First-principles data

## GaBP2 in R3m, on the lattice of GaBAs2
GGA-PBEsol results
G_Hill: 62.10 GPa
E_Hill: 137.3 GPa
C11: 135.9 GPa
C12: 20.61 GPa
C13: 8.98 GPa

## Cd₂Al₃GaS₈ in C2, No. 5
r²SCAN results
E_form: -1.1 eV/atom

## CrPt₂ in Cm, No. 8, at the lattice parameters of CrIr₂
r²SCAN results
remark: doubtful: the cells may be in different spin or electronic states, so their differences needn't come from the stated change
total magnetic moment per atom: 0.0 μB per atom

## Ti₂SSeTe₂ in R3m, No. 160
BEEF-vdW results
atomic volume: 26 Å3/atom

## V2ReS6 in Cm
vdW-DF-C09 results
atomic volume: 16 Å3/atom

## VCo₃ in P6₃/mmc, No. 194
PET-OMat-S (machine-learned potential) results
atomic volume: 11 Å3/atom
measured: VCo3 (P6/mmm): volume 11.21 Å³/atom (diffraction)

## Pb₂BiNbO₆ in C2/m, No. 12
r²SCAN results
mean bond length between the Pb site and its 5 nearest neighbours: 2.565 Å

## Ir₃Pd₂Cu in P3̄m1, No. 164, 3 GPa
vdW-DF-C09 results
mean density of states in a window of roughly ±0.2 eV centred on E_F: 1.330 states/eV per atom

## MgPb₄S₅ in R3̄m, No. 166
HSE results
lattice parameter a: 4.096 Å
c: 50.91 Å
density: 6.825 g/cc
average nearest-neighbor distance: 2.886 Å
minimum first-shell coordination distance d_min of Mg: 2.726 Å
distance from Mg to its farthest first-shell neighbor: 2.726 Å

## TiBiO3 in Pm-3m
r²SCAN results
E_form: -2.2 eV/atom

## Mn6CoPtNi4 in Amm2
r²SCAN results
atomic volume: 13 Å3/atom

## YSn3 in Pm-3m, on the lattice of USn3
MACE-MPA-0 (machine-learned potential) results
polycrystalline longitudinal elastic wave velocity v_l: 3.801 km s⁻¹
polycrystalline shear wave velocity: 1.623 km s⁻¹
θ_D^el: 186.3 K
measured: unstrained YSn3 (Pm-3m): Debye temperature 210 K (calorimetric)

## WMo₄Al₃ in I4/mcm, No. 140, at the lattice parameters of WMo₄Si₃
r²SCAN results
calculated electronic band gap: 0.0 eV

## ordered Sn₀.₅Si₂.₅N₄ in I4̄, No. 82
GGA-PBEsol results
E_form: -0.9 eV/atom

## La₂SmAg in I4/mmm, No. 139
MACE-MPA-0 (machine-learned potential) results
remark: not the ground state
E_form: -0.1 eV/atom

## alpha-nickel(II) molybdate, biaxial ε_∥ = +1.6%, (001) plane
GGA-PBEsol results
conduction-band effective mass: 1.67 m_0

## Ni₃PtPd₃Al in C2/c, No. 15
BEEF-vdW results
mean density of states in a window of roughly ±0.4 eV centred on E_F: 1.083 states/eV per atom
electron spin polarization in an energy window around E_F: -33.64 %
largest local magnetic moment (spin contribution): 0.491 Bohr magnetons

## Zn₂In₂S₅ in R3m, No. 160, biaxial ε_∥ = -1.5%, (112̄0) plane
r²SCAN+D3(BJ) results
atomic volume: 21 Å3/atom
measured: unstrained Zn2In2S5 (R3m): volume 22.00 Å³/atom (diffraction)

## CrNi₆Pb in P4/mmm, No. 123
PBEsol+SOC results
calculated electronic band gap: 0.0 eV

## boron nitride in F4̄3m, No. 216, biaxial ε_∥ = +2%, (111) plane
TPSS results
calculated electronic band gap: 4.5 eV
measured: unstrained BN (cubic (c-BN), F-43m): band gap 6.35 eV

## ordered Mg₀.₂₅Cd₀.₇₅O in Pmmm, No. 47, biaxial ε_∥ = +3%, (001) plane
HSE results
distance from Cd to its farthest first-shell neighbor: 2.419 Å
perpendicular strain ε_⊥ along the (001) normal: -2.427 %

## InMnVF₆ in P312, No. 149, uniaxial strain ε = -3.6% along [112̄0]
LDA results
total magnetic moment per atom: 0.8 μB per atom

## B₅AlP₅As in P3m1, No. 156, +3% [112̄0] uniaxial strain, lateral dimensions fixed
PET-OMat-S (machine-learned potential) results
energy difference ΔE with respect to the unstrained lattice: 9.395 meV/atom
uniaxial stress σ (positive in tension): 7.350 GPa

## CrAsS₄, atomically thin sheet
GGA-PBEsol results
largest local magnetic moment (spin contribution): 1.957 Bohr magnetons

## Cs₃In₃Sb₂ in R3̄m, No. 166
PET-MAD-S 1.6 (machine-learned potential) results
C11: 32.11 GPa
C12: 20.18 GPa
C13: 10.50 GPa
C33: 30.29 GPa
C44: 1.52 GPa

## Fe4NiAl5 in P4/mmm
rMS-RPBEl results
total magnetic moment per atom: 0.2 μB per atom

## LiHfIrSn in F4̄3m, No. 216
mTASK results
calculated electronic band gap: 2.5 eV

## Ca6SO2Br6 in P-31m
HSE06+D3(BJ) results
atomic volume: 24 Å3/atom

## Sn2Cd3Se2Te3 in C2/m
LDA results
calculated electronic band gap: 0.0 eV

## Cl in Cmce
LDA results
conduction-band effective mass: 4.22 m_0

## Sn3Sb2Se6 in P-31m
HSE results
mean density of states in a window of roughly ±0.4 eV centred on E_F: 0.096 states/eV per atom

## Ca₃Bi₃As₂PS₃ in Cm, No. 8
r²SCAN results
E_form: -1.1 eV/atom